{"formula": "bismuth scandium oxide", "sg": "P3m1, trigonal", "xc": "GW (G0W0@PBE)", "calculated smallest direct gap [eV]": 1.924}
{"formula": "tetragonal zirconium(IV) oxide", "case": "biaxially strained by -3.6% in the (001) plane, cell otherwise fixed", "xc": "PBEsol", "calculated smallest direct gap [eV]": 4.326, "observed": "ZrO2 (tetragonal, P42/nmc): smallest direct gap 5.87 eV (film, nanostructure, 5 nm layers in Al2O3 nanolaminate, Al2O3 absorption subtracted, optical transmission and reflection)"}
{"formula": "InBN2", "sg": "P3m1, trigonal", "xc": "GW (G0W0@PBE)", "calculated smallest direct gap [eV]": 1.622}
{"formula": "Sc2O2Se", "sg": "I4/mmm", "case": "at 15 GPa", "xc": "HSE06", "calculated smallest direct gap [eV]": 3.270}
{"formula": "zinc-blende cadmium(II) telluride", "case": "ε = +2.4% along [111], all other strain components zero", "xc": "HSE06", "calculated smallest direct gap [eV]": 1.156, "observed": "unstrained CdTe (sphalerite, F-43m): band gap 1.5 eV (at Γ)"}
{"formula": "GeSb2Se4", "sg": "R3m, rhombohedral", "xc": "HSE06", "remark": "doubtful: the step to a band edge, which was taken from another method's bands, may not hold here", "calculated smallest direct gap [eV]": 0.164}
{"formula": "Mg2CdPAs", "sg": "P3m1, trigonal", "case": "(0001) plane strained biaxially by +1.2%", "xc": "PBE0@PBE", "calculated smallest direct gap [eV]": 1.616}
{"formula": "ordered MgSn0.5Si0.5O3", "sg": "R3, rhombohedral", "xc": "HSE06", "calculated smallest direct gap [eV]": 5.176}
{"formula": "ZrMoO5", "sg": "I4mm, tetragonal", "case": "pressurized to 4 GPa", "xc": "rev-vdW-DF2", "calculated smallest direct gap [eV]": 0.962}
{"formula": "Ge2COS", "sg": "Cc, monoclinic", "xc": "PBEsol", "calculated smallest direct gap [eV]": 1.626}
{"formula": "AgHF2", "sg": "R-3m", "case": "at 12 GPa", "xc": "PBE+SOC", "calculated smallest direct gap [eV]": 1.729}
{"formula": "HfSi3O8", "sg": "P2/m, monoclinic", "case": "at the lattice parameters of GeSi3O8", "xc": "PBEsol", "calculated smallest direct gap [eV]": 1.658}
{"formula": "MoAsBr", "sg": "R3m", "case": "at 1 GPa", "xc": "PBEsol0", "calculated smallest direct gap [eV]": 2.083}
{"formula": "CuPt-ordered InGaP2", "sg": "R3m", "case": "+1.5% uniaxial strain along [0001], other dimensions held", "xc": "PBEsol", "calculated smallest direct gap [eV]": 0.564, "observed": "unstrained InGaP2 (CuPt-ordered, R3m): band gap 1.8 eV (298 K, spontaneously ordered sample, approximate value)"}
{"formula": "thallium monofluoride", "sg": "Pm-3m, cubic", "xc": "HSE06@PBE", "calculated smallest direct gap [eV]": 2.767}
{"formula": "YGa2AlN4", "sg": "Pm, monoclinic", "case": "biaxially strained by +1.6% in the (001) plane, cell otherwise fixed", "xc": "PBEsol", "calculated smallest direct gap [eV]": 1.690}
{"formula": "wurtzite beryllium telluride", "sg": "P63mc, hexagonal", "case": "(0001) plane strained biaxially by -0.75%", "xc": "GW (G0W0@PBEsol)", "calculated smallest direct gap [eV]": 3.778, "observed": "unstrained BeTe (zinc blende, F-43m): smallest direct gap 4.1 eV (300 K, optical reflection)"}
{"formula": "Sn3Ge5S4Se4", "case": "sheet", "xc": "GLLB-SC", "calculated smallest direct gap [eV]": 1.446}
{"formula": "Li4GeCO6", "sg": "C2, monoclinic", "case": "pressurized to 12 GPa", "xc": "r²SCAN", "calculated smallest direct gap [eV]": 5.467}
{"formula": "AlGaMgO4", "sg": "R3m, rhombohedral", "xc": "PBEsol", "calculated smallest direct gap [eV]": 2.708}
{"formula": "KH", "sg": "Fm-3m", "xc": "GW (G0W0@PBE)", "calculated smallest direct gap [eV]": 6.111}
{"formula": "SiCO4", "sg": "P2", "case": "+4.5% biaxial strain in the (001) plane, other dimensions held", "xc": "r²SCAN", "calculated smallest direct gap [eV]": 6.628}
{"formula": "In5Ga3Te8", "sg": "P3m1", "xc": "LDA", "remark": "doubtful: the gap is so narrow that the bands may be crossed or inverted", "calculated smallest direct gap [eV]": 0.060}
{"formula": "cubic silver metaniobate", "xc": "GW (G0W0@LDA)", "calculated smallest direct gap [eV]": 3.100, "observed": "AgNbO3 (Pbcm): band gap 2.8 eV (polycrystal, UV-vis absorption)"}
{"formula": "A-lanthanum sesquioxide", "xc": "GW (G0W0@PBEsol)", "calculated smallest direct gap [eV]": 5.515, "observed": "La2O3 (C-form, Ia-3): optical gap 5.6 eV (film, onset of strong absorption, UV absorption edge)"}
{"formula": "ordered Mg0.5Zn0.5O", "sg": "Pmn21, orthorhombic", "case": "(001) plane strained biaxially by +2%", "xc": "PBE", "calculated smallest direct gap [eV]": 1.921, "observed": "Mg0.5Zn0.5O (alloy, P63mc): band gap 4.5 eV (film)"}
{"formula": "α-trisilicon tetranitride", "xc": "PBE", "calculated smallest direct gap [eV]": 4.723, "observed": "optical gap 5.6 eV (powder, diffuse reflectance edge)"}
{"formula": "Ba3Sc2S6", "sg": "I4/mmm, tetragonal", "xc": "PBE", "calculated smallest direct gap [eV]": 1.159}
{"formula": "alpha-bismuth iron oxide", "case": "(0001) plane strained biaxially by -0.75%", "xc": "HSE06", "calculated smallest direct gap [eV]": 3.392, "largest spin moment on one atom [μB]": 4.124, "observed": "BiFeO3 (R3c): ordered moment 3.9 μB (for Fe, give or take 0.2, including the spin that spreads onto neighbouring oxygen, at 5 K, by inelastic neutron scattering, on a single crystal)"}
{"formula": "ordered W0.5Mo0.5SSe", "sg": "Cm, monoclinic", "case": "(100) plane strained biaxially by -0.5%", "xc": "PBE+D3(BJ)", "calculated smallest direct gap [eV]": 1.044, "observed": "W0.5Mo0.5SSe (alloy, P63/mmc): optical gap 1.74 eV (nanostructure, UV-Vis absorbance)"}
{"formula": "Cd2SeSO8", "sg": "Pm, monoclinic", "case": "(001) plane strained biaxially by +1%", "xc": "PBEsol+D3", "calculated smallest direct gap [eV]": 2.211}
{"formula": "LiInPI", "sg": "R3m, rhombohedral", "case": "pressurized to 0.5 GPa", "xc": "HSE06@PBE", "calculated smallest direct gap [eV]": 1.652}